Calculated properties

filled skutterudite Fe₄CeP₁₂ in #204 | optB88-vdW | Ce spin magnetic moment ms: 0.00 μB
Pb₂VO₈Se₂Cl in #4 | r2SCAN+rVV10, corrected for spin-orbit coupling | calculated band-gap energy: 1.5 eV; vs measured: Pb2VO8Se2Cl (monoclinic): band gap = 2.41 eV
orthorhombic palladium diselenide, based on the r2SCAN crystal structure | B3LYP (remark: it relaxed far from the starting structure) | calculated band-gap energy: 1.4 eV; vs measured: band gap = 0.4 eV (powder, resistivity)
Cu2ZnGeSe4 in I-4, on the r2SCAN structure | TASK | calculated band-gap energy: 0.7 eV; vs measured: band gap = 1.38 eV (powder, diffuse reflectance)